With r²SCAN, we obtain for MgFeGaO₄ (space group P4₁22, #91) a maximum on-site magnetic moment of 3.92 Bohr magnetons, a spontaneous magnetization of 0.00 T and a min(E_non-FM) − E_FM of -14 meV per magnetic atom.
Calculations on Sc3RhO (space group Cmcm) with PBEsol yield a mean atomic volume of 15.6 Å³ per atom.
With G0W0 with spin-orbit coupling, we obtain for AgInTe₂ (space group P4̄m2, #115) a theoretical band gap of 0.47 eV. Experiment gives AgInTe2 (I-42d) a band gap of 0.96 eV.
Calculations on Ca₂₄Co₅InO₃₆ (space group P3̄, #147) with HSE06 yield a mass density of 3.97 g/cm3 and an E_compound − E_competing phases of 80 meV per atom.
Calculations on CoIr₄ (space group R3̄m, #166) with r²SCAN yield a formation enthalpy of 0.03 eV per atom.
Calculations on Mn₃InN (space group Pm3̄m, #221) with PBEsol yield a bulk elastic modulus of 190 GPa.
Calculations on TlPd₂Se₃ (space group P3̄m1, #164) with r²SCAN+rVV10 yield a theoretical band gap of 0.00 eV.
With r²SCAN, we obtain for YZr₄N₄ (space group I4/m, #87) a γ (most stable face and termination, N-rich limit) of 1.46 J/m^2 and a work function Φ for the most stable facet and termination at the N-rich limit of 2.73 eV.